Calculated properties

Within MACE-MPA-0 (machine-learned potential), NiFe [R3̄m, no. 166] (under uniaxial strain of -1% in the [112̄0] direction) is found to have a volume per atom of 11.4 Å3/atom. In the lab, unstrained NiFe (P4/mmm) shows a volume of 11.49 Å³/atom (diffraction). Within PBE, BaSrPd₄As₄ [C2/m, no. 12] is found to have a volume per atom of 21.1 Å3/atom. Within PBE, Ge2SSe [R-3m] (at 2 GPa) is found to have a volume per atom of 20.6 Å3/atom. Sr₂ScNbO₆ [P4/mmm, no. 123] was studied in r2SCAN, where its volume per atom equals 13.3 Å3/atom. Ti₄GaAlC₂ [P6̄m2, no. 187] was studied in PBEsol, where its volume per atom equals 13.5 Å3/atom. TaNb₃O₈ [Cmmm, no. 65] (biaxially strained by +2% in the (001) plane) was studied in PBE, where its volume per atom equals 12.2 Å3/atom. CoNi₃Si₄ [R3, no. 146] (biaxially strained by -1% in the (0001) plane) was studied in MACE-MPA-0 (machine-learned potential), where its volume per atom equals 10.9 Å3/atom. Within MACE-MPA-0 (machine-learned potential), Ti2NbVN4 [C2/m] (+1.6% biaxial strain in the (100) plane) is found to have a volume per atom of 9.8 Å3/atom. K₂MgO₂ [Immm, no. 71] was studied in PBE, where its volume per atom equals 18.9 Å3/atom. InGaSb2 [Cm] (Cm order with 56% unlike pairs) was studied in LDA, where its volume per atom equals 30.7 Å3/atom. elpasolite Cs2LiYCl6 [Fm-3m] (at 3 GPa) was studied in LDA, where its volume per atom equals 24.0 Å3/atom. Experimentally, Cs2LiYCl6 (Fm-3m) at ambient pressure has a volume of 28.82 Å³/atom (diffraction). Within PBEsol, LuTaO₄ (lutetium tantalate) [Cmmm, no. 65] (remark: doubtful) is found to have a volume per atom of 12.6 Å3/atom. In the lab, LuTaO4 (P2/c) shows a volume of 11.92 Å³/atom (diffraction). Within r2SCAN+D3(BJ), In₂TeSe [P6̄m2, no. 187] is found to have a volume per atom of 32.8 Å3/atom. Sc₄InN₅ [C2/m, no. 12] (biaxially strained by +1% in the (001) plane) was studied in PBEsol, where its volume per atom equals 11.6 Å3/atom. LiPt [Pm3̄m, no. 221] was studied in PBE, where its volume per atom equals 12.8 Å3/atom. As measured, LiPt (P-6m2) has a volume of 13.62 Å³/atom (diffraction). Within PBEsol, Hf₂Nb₂CrN₅ [R3m, no. 160] (biaxially strained by -1.5% in the (0001) plane) is found to have a volume per atom of 10.2 Å3/atom.